compound; space group; case; theory; result; experiment
Cs2Sn2Cl3Br3; Pmm2; +2.4% biaxial strain in the (001) plane; PET-OMAD-S (machine-learned potential); "energy relative to the unstrained structure 4.193 meV atom⁻¹; average in-plane normal stress (+ tensile, − compressive) 0.734 GPa"; -
FeZn13; C2/m; -2% isotropic strain within the (001) plane; DFT (PBE); "lattice parameter a 10.51 angstrom; length of lattice vector b 7.465 angstrom; c-axis length 5.197 angstrom; theoretical density 7.510 g/cm³; average nearest-neighbour interatomic distance 2.571 angstrom; shortest Zn–X distance (X in the first shell) 2.557 angstrom"; "FeZn13 (C2/m): a = 10.862, b = 7.608, c = 5.061 Å (X-ray diffraction, on the paper's own axes); unstrained FeZn13 (monoclinic, C2/m): density = 7.18 g/cm³"
La2TiFeO6; Amm2; -; r2SCAN meta-GGA; "direction-averaged hole mass mh (harmonic mean) 4.102 m0; max. atomic spin moment ms 3.590 μB"; -
ZrSnSe4; Cmmm; pressure: 6 GPa; rev-vdW-DF2; V/N 25.6 Å3/atom; -